First-principles data

| crystal | space group | case | experiment | theory | remark | result |
|---|---|---|---|---|---|---|
| YSc2InN4 | Pmm2 | - | - | PBE | - | CBM effective mass 0.27 m_0 |
| CsGaTe2 | C2/c | -1% biaxial strain in the (010) plane | - | PBEsol | doubtful | CBM effective mass 0.40 m_0 |
| Pt$_8$GeSi$_7$ | No. 6 | -3% uniaxial strain parallel to [001] | - | PBEsol | - | electronic density of states near the Fermi level (within about 0.4 eV) 0.255 states/eV per atom; strain energy 9.002 meV atom⁻¹; longitudinal stress in uniaxial tension (+) or compression (−) -6.373 GPa |
| V2CO | R-3m | -1% biaxial strain in the (0001) plane | - | PBEsol | - | ε$_⊥$ (normal to the (0001) plane) 0.815 % |
| W$_3$Mo$_5$ | No. 10 | - | - | EAM (force field) | - | G$_{VRH}$ 135.4 GPa; Hill-averaged Young's modulus 353.1 GPa; Poisson's ratio (Voigt–Reuss–Hill average) 0.304; polycrystalline P-wave velocity 5.963 km/s; polycrystalline transverse sound velocity 3.163 km/s; Debye temperature derived from elastic moduli 419.2 K |
| Pb$_2$SnGe | No. 115 | - | - | MACE-MPA-0 (machine-learned potential) | - | lowest zone-center optical phonon frequency (negative if imaginary) 23.24 cm-1 |
| GeSi$_3$O$_8$ | No. 5 | -2% uniaxial strain parallel to [001] | - | rigid-ion Morse (force field) | - | cell volume per atom 14.1 Å³/atom |
| Y$_2$ScAlO$_6$ | No. 123 | - | - | PBE | doubtful | hole conductivity effective mass (directional harmonic mean) 0.886 m_0 |
| Ga$_3$AlN$_4$ | No. 8 | - | Ga3AlN4 (alloy, P63mc): band gap = 3.95 eV (film, 106 nm, 300 K, spectroscopic ellipsometry) | HSE06@PBE | - | computed direct band gap 3.478 eV |
| TiSi$_5$C$_6$ | No. 156 | +0.5% uniaxial strain parallel to [11-20] | - | PBEsol | - | a-axis length 3.114 Å; lattice constant c 15.44 Å; mass density 3.325 g cm⁻³; nearest-neighbor distance averaged over all atoms 1.902 Å; shortest bond length from Ti to its first coordination sphere 1.978 Å; longest Ti bond length in the first coordination shell 2.059 Å |
| MnP-type vanadium monoarsenide | - | +3% biaxial (010) strain at constant perpendicular cell length | - | MACE-MPA-0 (machine-learned potential) | - | strain energy 24.28 meV atom⁻¹; avg. in-plane stress (+ = tension) 7.648 GPa |
| Ti3Sn | Pm-3m | - | - | PBE | - | cell volume per atom 18.0 Å³/atom |
| iron palladium (FePd) | No. 166 | - | FePd (CuAu type, P4/mmm): ordered moment = 2.9 μB (for Fe, ordered state) | r²SCAN+rVV10 | - | electronic density of states near the Fermi level (within about 0.2 eV) 0.852 states/eV per atom; mean Fermi velocity ⟨v$_F$⟩ 3.970 10⁵ m/s; spin polarisation in the vicinity of the Fermi level -68.28 %; maximum spin magnetic moment on a single atom 3.157 μ_B |
| ZnTiRh$_2$ | No. 225 | - | - | r²SCAN+SOC | - | formation energy per atom -0.86 eV atom⁻¹ |
| PbZnSSe | No. 160 | - | - | PET-OMat-S (machine-learned potential) | - | cell volume per atom 26.7 Å³/atom |
| scandium thiophosphate (ScPS$_4$) | No. 82 | - | - | r²SCAN | doubtful: it relaxed to a cell whose proportions differ from the given one's by over 8% | cell volume per atom 24.4 Å³/atom |